DFT results

Compound	Space group	System	Functional	Remark	Result	lab value
mercury monochloride (HgCl)	I4/mmm	-	r²SCAN+D3(BJ)	-	calculated band gap 2.67 eV	band gap 3.5 eV
Sn3S5Se	P3m1	+3% uniaxial strain along [0001]	optB88-vdW	-	average electron effective mass 0.40 m0	-
B2 cobalt monoaluminide	-	-	DFT (PBE)	-	mean atomic volume 11.6 A^3/atom	-
W5GeSi9	Fmm2	-3% biaxial strain in the (001) plane	MACE-MPA-0 (machine-learned potential)	-	strain energy 52.84 meV atom⁻¹; average in-plane stress (σ$_{xx}$ + σ$_{yy}$)/2 (tensile > 0) -21.59 GPa	-
Ca$_3$Ag$_3$P$_2$Sb	P-6	-	PET-OMat-S (machine-learned potential)	-	mean atomic volume 22.0 A^3/atom	-
ordered Hf$_{0.5}$Zr$_{0.5}$PI	-	sheet	DFT (PBEsol)	-	reciprocal of the direction-averaged inverse hole effective mass 0.325 m0	-
NaSbSeTe	-	sheet, -1.2% uniaxial strain along the shortest lattice vector	DFT (PBEsol)	-	electron affinity (EA) 4.32 eV	-
ScInN2	R-3m	-	DFT (PBEsol)	-	lowest zone-centre optic mode frequency (negative when imaginary) 133.2 cm⁻¹	-
TaW4Ge3Si7	Cm	-	r²SCAN+SOC	doubtful: it includes the strain energy of another functional's geometry	E$_{form}$ -0.16 eV/atom	-
NbZn	P4/mmm	-	DFT (PBEsol)	-	bulk resistivity × MFP, directional mean 9.601 10⁻¹⁶ Ω m²; resistivity–mean free path product in the basal plane 7.552 10⁻¹⁶ Ω m²; c-axis resistivity scaling figure of merit (ρ$_{0λ}$) 20.99 10⁻¹⁶ Ω m²; Poisson's ratio from the Hill-averaged bulk and shear moduli 0.310; longitudinal sound speed in the polycrystalline material 5.489 km/s; polycrystalline shear wave velocity 2.882 km/s	-
NiPt$_3$Si$_4$	Pm	biaxial ε$_∥$ = +3%, (100) plane	DFT (PBE)	-	calculated band gap 0.00 eV	-
GeScSbTe$_4$	I-4m2	-	DFT-LDA	-	calculated band gap 0.00 eV	-
Y2Bi2Se3Te3	Cm	-	r²SCAN+D3(BJ)	-	reciprocal of the direction-averaged inverse hole effective mass 0.650 m0	-
Li$_2$AuZnCd$_4$	R3m	-	DFT (PBEsol)	-	average DOS within approximately ±0.2 eV of the Fermi level 0.251 states/eV per atom	-
ordered In$_{0.75}$Ga$_{0.25}$Sb$_{0.25}$P$_{0.75}$	R3m	biaxial ε$_∥$ = -1%, (0001) plane	DFT (PBE)	without LO-TO splitting	highest Γ-point phonon frequency 298 cm⁻¹	-
Ge2SSe	R-3m	-	DFT (PBE)	without LO-TO splitting	highest Γ-point phonon frequency 192 cm⁻¹	-
NiCu$_3$TlAs$_{10}$	R3m	-	DFT (PBE)	-	mean atomic volume 22.9 A^3/atom	-
B2 YRh	Pm-3m	uniaxial strain ∥ [001]: -0.75%	DFT-LDA	-	mean atomic volume 18.9 A^3/atom	unstrained YRh (Pm-3m): volume 19.77 Å³/atom (diffraction)
IrRhCo2	R-3m	+2.25% shear strain between [0001] and [1-100]	DFT (PBEsol)	-	average DOS within approximately ±0.2 eV of the Fermi level 1.386 states/eV per atom; mean magnitude of the group velocity on the Fermi surface 3.569 10⁵ m/s; spin polarization P close to the Fermi level -17.33 %; largest local spin magnetic moment μ$_{spin}$ 1.743 Bohr magnetons; strain energy 2.300 meV atom⁻¹; shear stress 2.703 GPa	-
GaAlNP	R3m	-	DFT (PBE)	-	shear modulus (VRH average) 45.81 GPa; Hill Young's modulus E$_H$ 119.3 GPa; second-order elastic constant C$_{11}$ 152.2 GPa; second-order elastic constant C$_{12}$ 71.95 GPa; second-order elastic constant C$_{13}$ 59.77 GPa; second-order elastic constant C$_{33}$ 228.1 GPa	-
ordered Ta$_{0.5}$Nb$_{0.5}$N	Imm2	-	PET-OMat-S (machine-learned potential)	-	lowest zone-centre optic mode frequency (negative when imaginary) 176.6 cm⁻¹	-
ScB$_7$N$_8$	Cm	-	PET-OMAD-S+D3(BJ) (machine-learned potential)	-	bulk modulus K 154 GPa	-
Ga5AlP5As	Cm	-0.5% biaxial strain in the (001) plane	DFT-LDA	-	unit-cell parameter a 12.88 Å; unit-cell parameter b 3.812 Å; c lattice constant 10.94 Å; crystal density 4.159 g/cm3; mean nearest-neighbour (NN) spacing 2.293 Å; minimum distance from Al to its nearest neighbors 2.368 Å	-
Ga$_5$InN$_6$	P3m1	-	PBE+D3	-	reciprocal of the direction-averaged inverse hole effective mass 0.538 m0	-
ordered Cd$_{0.75}$Zn$_{0.25}$Te$_{0.5}$Se$_{0.5}$	Pm	biaxial ε$_∥$ = -1.5%, (001) plane	Stillinger-Weber (force field)	-	mean atomic volume 28.8 A^3/atom	-
SrTiGeO$_5$	P2$_1$/c	-	DFT (PBEsol)	-	unit-cell parameter a 6.789 Å; unit-cell parameter b 9.048 Å; c lattice constant 7.222 Å; crystal density 4.707 g/cm3; mean nearest-neighbour (NN) spacing 1.860 Å; conventional-cell β 113.6 degrees	a = 6.785 Å (298 K, powder X-ray diffraction, on the paper's own axes)
ordered InSe$_{0.5}$S$_{0.5}$	R3m	under 2 GPa	PBE+D3(BJ)	-	unit-cell parameter a 3.895 Å; c lattice constant 23.74 Å; crystal density 5.441 g/cm3; mean nearest-neighbour (NN) spacing 2.571 Å; minimum distance from S to its nearest neighbors 2.529 Å; maximum first-shell bond length around sulfur 2.529 Å	-
Sb$_4$Ga$_3$BN$_8$	Pm	-	DFT (PBEsol)	-	average DOS within approximately ±0.4 eV of the Fermi level 0.198 states/eV per atom	-
Fe$_2$SbPSe$_6$	-	sheet, constrained to the Mn$_2$SbPSe$_6$ lattice	DFT (r2SCAN)	doubtful	E$_{vac}$ − E$_{VBM}$ 4.70 eV	-
ScBi$_2$FeO$_6$	R3	biaxial ε$_∥$ = -1%, (0001) plane	CHGNet 0.3.0 (machine-learned potential)	-	mean atomic volume 13.3 A^3/atom	-
WMo4	Fmmm	+1% biaxial strain in the (001) plane	DFT (PBE)	-	average DOS within approximately ±0.2 eV of the Fermi level 0.606 states/eV per atom; strain energy 4.089 meV atom⁻¹; average in-plane stress (σ$_{xx}$ + σ$_{yy}$)/2 (tensile > 0) 4.333 GPa	-
copper germanium selenide (Cu$_2$GeSe$_3$)	Cc	-	DFT (PBE)	-	calculated band gap 0.00 eV	band gap 0.81 eV (300 K, optical absorption edge)